Simulation summary

The (001) surface of TaHf2C3 (No. 139) (6.8 Å thin film) was studied in GGA-PBE, where its theoretical band gap equals 0.00 eV.
Within GW (G0W0@PBE), AlN (Fm-3m) is found to have a theoretical band gap of 6.29 eV. Measurements on AlN (adamantine, P63mc) find a band gap of 6.2 eV (300 K).
Within PBE0@PBE, AlGaInN3 (No. 156) is found to have a theoretical band gap of 2.46 eV.
Within HSE06@PBE, a sheet of α-GeSe (Pnma) (3 layers) is found to have a theoretical band gap of 1.52 eV. As measured, GeSe (Pnma) has a band gap of 1.26 eV (nanostructure, 4 layers, diffuse reflectance).